Calculations on the (100) surface of B19 WIr [Pmma] (6.7 Å film) with WC yield a density of electronic states g(E) within roughly 0.2 eV on either side of the Fermi level of 0.964 states/eV per atom.
Calculations on CdZn3S4 [P3m1] with PBEsol0 yield a computed largest E_g near the Fermi energy of 3.209 eV and a computed energy separation between the highest filled and lowest empty states of 3.209 eV. In the lab, Cd0.25Zn0.75S (alloy, P63mc) shows a band gap of 3.2 eV (film, optical absorption).
Calculations on a thin film exposing the (101) face of MoNi (approximately 11 Å thick, {111} in cubic notation, with platinum replacing the outermost nickel) with DFT (PBEsol) yield a density of electronic states g(E) within roughly 0.2 eV on either side of the Fermi level of 1.044 states/eV per atom.
Calculations on a neutral vacancy on the O sublattice (V_O) in octalithium plumbate [R-3, rhombohedral] (pure-element reservoirs, 30-atom supercell) with DFT-LDA (remark: doubtful: it includes the strain energy of another functional's geometry) yield an energy of formation of 3.76 eV.
With r2SCAN meta-GGA, we obtain for a (0001)-oriented α-quartz silica surface (10.9 Å thin film) an ionization energy of 8.70 eV. In experiments on SiO2 (amorphous), the ionisation energy is 9.4 eV.
Calculations on a (100)-oriented YAl4N5 surface [C2/m, monoclinic] (4.3 Å thin film) with HSE06 hybrid DFT yield a computed band gap E_g of 0.00 eV.
Calculations on a 2D sheet of MgGeBr6 [R3, rhombohedral] (1-layer-thick film) with SevenNet-0+D3(BJ) (machine-learned potential) yield a cleaving energy of 0.15 J/m2.
Calculations on neutral Se on the Si site (Se_Si) in Sr5Si2Se [P4/mmm, tetragonal] (32-atom host supercell) with DFT (PBEsol) yield a mean outward displacement of first-shell atoms from the defect site of 0.088 angstrom and a displacement d_max of the most displaced host atom of 0.425 angstrom.
With DFT (PBEsol), we obtain for rock-salt yttrium bismuthide [Fm-3m, cubic] a computed band gap E_g of 0.00 eV. When YBi (Fm-3m) is measured, the band gap is 0 eV (metallic, no gap).
With LAK, we obtain for a (010) film of SnO2 (about 12 Å thick, with S for the outermost O) an ionization energy of 6.04 eV.
Calculations on ZrTiSi2O8 [P-4m2, tetragonal] with PW91 yield a computed band gap E_g of 4.03 eV.
With r2SCAN meta-GGA, we obtain for the (010) surface of IrMoO5 [Amm2] (9.9 Å film) (remark: doubtful: it includes the strain energy of another functional's geometry) a surface energy σ of 0.87 J/m2.
Calculations on neutral Li on the Na site (Li_Na) in NaLiAu2Ge2 [Imm2, orthorhombic] (pure-element reservoirs, 24-atom supercell) with PET-OMat-S (machine-learned potential) yield an energy of formation of -0.22 eV.
With DFT-LDA, we obtain for a 2D sheet of BiSbSTe2 (remark: doubtful) an ionization energy of 5.12 eV.
With r2SCAN meta-GGA, we obtain for a (11-20)-oriented Ga3P2As surface [P3m1, trigonal] (3.9 Å thin film) an ionization energy of 5.72 eV.
Calculations on a neutral vacancy on the O sublattice (V_O) (site 5 of 8) in HfZrTi2O8 [Pmm2, orthorhombic] (24-atom host supercell) with AM05 (remark: doubtful: the moment doesn't fit the electron count, so bands are partly filled on this k-mesh) yield a total magnetization of the cell of 0.750 μB and a largest atomic spin magnetic moment of 0.074 μB.
With DFT (PBEsol), we obtain for Ti4CoIrNi2Si4 [Pm, monoclinic] (remark: doubtful: it includes the strain energy of another functional's geometry) an E_form of -0.92 eV atom⁻¹.
With DFT (PBE), we obtain for a (010)-oriented D011 nickel trialuminide surface (3.7 Å thin film) a mean nearest-neighbour distance of 2.430 angstrom, a distance between the top and bottom atomic planes of the slab of 2.825 angstrom and a closest atom–atom distance of 2.411 angstrom.
Calculations on Cd3Ga2SnO8 [Cm, monoclinic] with SevenNet-0+D3(BJ) (machine-learned potential) yield an E_form of -1.53 eV atom⁻¹.
With PW91, we obtain for CaMgF4 [P4/mmm, tetragonal] a mixing energy relative to CaF2 and MgF2 in the Fm-3m structure of 43.64 meV per atom.
Calculations on TiW3 [C2/m] with EAM (force field) yield a volume of 16.3 Å^3/atom.
With DFT (PBE), we obtain for a neutral vacancy on the Hf sublattice (V_Hf) in monoclinic hafnium oxide (24-atom host supercell) a total magnetization of the cell of 4 μB and a largest atomic spin magnetic moment of 0.756 μB.
With PBE0@PBE, we obtain for a (001)-oriented baddeleyite-type TaNO surface (10.3 Å thin film) an ionization energy of 8.06 eV.
Calculations on TiMoAl6 [C2/m] with DFT (PBE) yield a computed band gap E_g of 0.00 eV.
With DFT (PBEsol), we obtain for InN [F-43m] a volume of 15.5 Å^3/atom. In experiments on InN (P63mc), the volume is 15.39 Å³/atom (diffraction).
Calculations on BaRh2AsP [I4mm, tetragonal] with DFT (PBEsol) yield a unit cell dimension a of 3.956 angstrom and a unit-cell edge length c of 12.72 angstrom.
Calculations on neutral H at an interstitial site (H_i) in platinum (27-atom host supercell) with DFT (PBE) (remark: doubtful: the result may have an error that comes from the set-up or the analysis) yield a density of electronic states g(E) within roughly 0.4 eV on either side of the Fermi level of 1.406 states/eV per atom.
With DFT (PBEsol), we obtain for FePtSi4 [R-3m, rhombohedral] a density of electronic states g(E) within roughly 0.2 eV on either side of the Fermi level of 0.437 states/eV per atom.
With SCAN, we obtain for TaWC [P3m1, trigonal] a density of electronic states g(E) within roughly 0.4 eV on either side of the Fermi level of 0.336 states/eV per atom.
With DFT (PBE), we obtain for a Cd atom occupying an Al lattice site (Cd_Al) in a sheet of aluminum chloride (1 out of 8) a unit cell dimension a of 6.107 angstrom, a separation of the outermost nuclei along the surface normal of 2.858 angstrom, an average bond length at the dopant site (6 nearest neighbors) of 2.598 angstrom and an areal strain based on area per atom of 2.854 %.
Calculations on Ti3CoPd2Ge3 [Amm2, orthorhombic] with SevenNet-0 (machine-learned potential) yield a bulk modulus B_0 of 134 GPa.
With DFT (PBE), we obtain for the (101) surface of tetragonal WSi2 [I4/mmm] (11.9 Å film) a workfunction of 5.16 eV. Measurements on WSi2 (I4/mmm) find a work function of 4.7 eV (300 K).